compound & space group & system & experimental value & method & result \\
\hline
F6GdRh & R-3 & - & - & r2SCAN meta-GGA & max. atomic moment 6.84 μB; magnetization 0.68 T; energy of the lowest non-ferromagnetic order relative to the ferromagnetic state 0.0 meV per magnetic atom \\
Tl2Pb(SeO4)2 & R-3m & - & - & r2SCAN meta-GGA & calculated band gap 4.02 eV \\
Al2H8Mg & C2 & - & - & HSE06 hybrid DFT & calculated band gap 4.39 eV \\
TiSi2O6 & Fdd2 & - & - & r2SCAN meta-GGA & calculated band gap 4.93 eV \\
rosiaite-type MnO6Sb2 & - & - & saturation moment per atom = 0.5444 μB (powder, in a saturating field, 2.4 K, pulsed-field magnetisation up to 25 T) & r2SCAN+U & net magnetization 0.00 μ_B/atom \\
Fe4O7Sr3 & Cmmm & - & - & r2SCAN+U & max. atomic moment 3.37 μB; magnetization 0.00 T; energy of the lowest non-ferromagnetic order relative to the ferromagnetic state -114 meV per magnetic atom \\
MnSiV & P4/nmm & - & - & DFT (PBE) & max. atomic moment 1.61 μB; magnetization 0.00 T; magnitude of the spin polarization at the Fermi level 0.0 %; energy of the lowest non-ferromagnetic order relative to the ferromagnetic state -14 meV per magnetic atom \\
HfTaBe4C4 & P-3m1 & - & - & r2SCAN meta-GGA & net magnetization 0.00 μ_B/atom \\
RaOs2O6 & Fd-3m & - & - & HSE06 hybrid DFT & volume 14.2 Å³/atom \\
SrCrHO2 & P42/mmc & double counting: following, kelvin: 600 & - & PBEsol+DMFT at 600 K, paramagnetic & calculated paramagnetic-phase band gap from dynamical mean-field theory 0.5 eV; largest long-time local moment (z component, paramagnetic DMFT) 2.9 μB; largest equal-time local moment along one axis in DMFT 3.11 μB \\
NaPSSn & I2_12_12_1 & - & - & HSE06 hybrid DFT & calculated Eg^dir 2.13 eV \\
Li2Hg2O2BrCl & Pmma & - & - & DFT (PBE) & formation energy ΔEcp relative to the most competing phases -5 meV per atom \\
tetragonal MoO4Sr & - & - & density = 4.662 g/cm³ (298 K) & r2SCANh & calculated Eg^dir 5.08 eV; volumetric mass density 4.72 g/cc \\
Cs2F6Pb & P-31m & - & - & HSEsol & calculated Eg^dir 5.99 eV; volumetric mass density 4.73 g/cc; formation energy ΔEcp relative to the most competing phases 43 meV per atom \\
Cl6CuRb2 & C2/c & - & - & r2SCAN meta-GGA & volumetric mass density 2.57 g/cc; formation energy ΔEcp relative to the most competing phases 60 meV per atom; E_coh 2.71 eV per atom \\
CsO3Ru & P6_3/mmc & - & - & r2SCAN meta-GGA & volume 18.7 Å³/atom \\